Calculated properties

Ga<sub>3</sub>C [R-3m], at the lattice parameters of Al<sub>3</sub>C by HSE => calculated E<sub>g</sub> 0.00 eV
K<sub>2</sub>PdH<sub>2</sub> [I4/mmm] by MS2 => V/N 20.7 Å3/atom
KRbAuBr<sub>3</sub>Cl [Pm] by N12 => V/N 35.7 Å3/atom
Mg2SiO4 [Cmc21], at 10 GPa by HSE => V/N 8.2 Å3/atom; vs measured: Mg2SiO4 (Pnma) at ambient pressure: volume = 10.37 Å³/atom (diffraction)
Ba<sub>4</sub>Sb<sub>3</sub>AsO<sub>14</sub> [C2/m] by GGA-PBEsol => S-wave velocity of the polycrystalline material 3.376 km s⁻¹, θ<sub>D</sub> from the mean sound velocity 460.8 K
GaAl<sub>2</sub>BN<sub>4</sub> [I-4], under 9 GPa by r²SCAN => unit-cell parameter a 4.181 Å, cell length c 8.285 Å, D<sub>calc</sub> 4.368 g/cm^3, average nearest-neighbour interatomic distance 1.710 Å, shortest N nearest-neighbour distance 1.607 Å, distance from nitrogen to the furthest atom in its first coordination sphere 1.607 Å
ZrCo2P2 [P-3m1], +2% uniaxial strain along [11-20] by r²SCAN => lowest zone-centre optic mode frequency (negative when imaginary) 163.7 cm⁻¹
CsIBr<sub>6</sub> [R-3m] by GGA-PBEsol => E<sub>f</sub> -0.66 eV atom⁻¹
SrMgCu2Si2 [P-3m1] by PET-OMAD-S (machine-learned potential) => V/N 17.9 Å3/atom
Na<sub>2</sub>LaO<sub>6</sub>I [R-3], under biaxial strain of -2% in the (11-20) plane by GGA-PBEsol => static dielectric constant κ 15.3
bcc Ta, uniaxial ε_[001] = +2%, ε<sub>⊥</sub> = 0 by DFT-LDA => c-axis unscreened plasma energy 8.645 eV, ρ × λ (directional average) 4.269 10⁻¹⁶ Ω m², basal-plane ρλ 4.207 10⁻¹⁶ Ω m², ρ<sub>0</sub> × λ (∥ c) 4.401 10⁻¹⁶ Ω m²; vs measured: unstrained Ta (Im-3m): plasma energy = 7.2 eV (295 K, Drude fit)
ordered GaAs<sub>0.5</sub>Sb<sub>0.5</sub> [R-3m] by GGA-PBEsol => θ<sub>D</sub> from the mean sound velocity 231.7 K